Simulation summary

## B₂NP [Pmn2₁], -2.25% uniaxial deformation along [010]
GFN1-xTB (tight binding) results
mean atomic volume: 8.7 Å^3/atom

## RuPd₂NiGe₂ (ruthenium palladium nickel germanide) [P-4m2]
r²SCAN results
mean atomic volume: 14.4 Å^3/atom

## intermetallic Zn₂GaAl [C2/m], pressure: 16 GPa
HISS results
mean atomic volume: 13.7 Å^3/atom

## In₃Al₃P₂Sb₄ [P3m1], pressure: 6 GPa
PET-OMAD-S (machine-learned potential) results
mean atomic volume: 26.1 Å^3/atom

## Mg₂Zn₄S₃Te₃ [P3m1]
PET-OMAD-S (machine-learned potential) results
mean atomic volume: 24.8 Å^3/atom

## BaPO3 [R3m]
MACE-MPA-0 (machine-learned potential) results
mean atomic volume: 26.0 Å^3/atom

## intermetallic TiNbAl₆ [Cmmm]
MACE-MPA-0 (machine-learned potential) results
mean atomic volume: 15.5 Å^3/atom

## intermetallic PtAu₂Al [I-4m2]
vdW-DF-C09 results
mean atomic volume: 16.0 Å^3/atom

## intermetallic Ru₂Al₃ [I4/mmm], biaxially strained by -1.5% in the (110) plane
AM05 results
mean atomic volume: 13.2 Å^3/atom

## K2YBiSe2S2 [P2/m]
HSE results
mean atomic volume: 28.3 Å^3/atom

## SrZrO₃ (strontium zirconium oxide) [Pnma]
rigid-ion Morse (force field) results
mean atomic volume: 14.0 Å^3/atom
measured: volume = 13.79 Å³/atom (diffraction)

## Ba₂TcH₇ (barium technetium hydride) [Cm]
GGA-PBEsol results
mean atomic volume: 13.7 Å^3/atom

## GdSnO (gadolinium tin oxide) [P4/nmm]
MACE-MPA-0 (machine-learned potential) results
mean atomic volume: 21.4 Å^3/atom

## ZnPd₅As (zinc palladium arsenide) [P4/mmm]
r2SCAN-L results
mean atomic volume: 15.7 Å^3/atom

## tetragonal YC2 [I4/mmm], +1% biaxial strain in the (001) plane
GGA-PBEsol results
mean atomic volume: 13.7 Å^3/atom
measured: unstrained YC2 (I4/mmm): volume = 13.95 Å³/atom (diffraction)

## C40 VSi2 [P6422]
optPBE-vdW results
mean atomic volume: 13.0 Å^3/atom
measured: volume = 12.82 Å³/atom (diffraction)

## intermetallic Ir₄PdPt₃ [I4/mmm]
PET-OMat-S (machine-learned potential) results
mean atomic volume: 15.0 Å^3/atom

## intermetallic CaIrAu [Imma]
PET-OMAD-S (machine-learned potential) results
mean atomic volume: 18.8 Å^3/atom

## Al4N3P [Cm]
PET-OMat-S (machine-learned potential) results
mean atomic volume: 12.8 Å^3/atom

## CrIr3 [Pm-3m]
vdW-DF results
mean atomic volume: 14.4 Å^3/atom

## ZrS₂ (zirconium sulfide) [R-3m]
rVV10 results
mean atomic volume: 23.3 Å^3/atom

## intermetallic RhIrNi₂Al₄ [Pmm2]
MACE-MPA-0 (machine-learned potential) results
mean atomic volume: 12.9 Å^3/atom

## Sn₃Ge₈Si [P3m1]
optB88-vdW results
mean atomic volume: 26.9 Å^3/atom

## Ti2S2SeTe [P3m1]
r2SCAN+rVV10 results
mean atomic volume: 21.8 Å^3/atom

## intermetallic CoCu₂Sn₂ [P-6m2]
SOGGA results
mean atomic volume: 15.7 Å^3/atom

## Sc₆Se₅S [P-62m]
HSE results
mean atomic volume: 20.0 Å^3/atom

## Li₅NBr₂ [Immm], pressure: 4 GPa
r²SCAN results
mean atomic volume: 15.3 Å^3/atom

## Ga₂GeTe₄ [C2/m]
GGA-PBEsol results
mean atomic volume: 27.5 Å^3/atom

## GaAl₃N₂Sb₂ [P3m1]
HISS+SOC results
mean atomic volume: 17.8 Å^3/atom

## Au₂HgSiS₃Te [Cm]
r²SCAN results
mean atomic volume: 25.4 Å^3/atom

## CsKIn₂O₂ (cesium potassium indium oxide) [Cm]
PET-OMat-S (machine-learned potential) results
mean atomic volume: 26.8 Å^3/atom

## VTaP₂ (vanadium tantalum phosphide) [Pmc2₁]
PET-MAD-S 1.6 (machine-learned potential) results
mean atomic volume: 14.7 Å^3/atom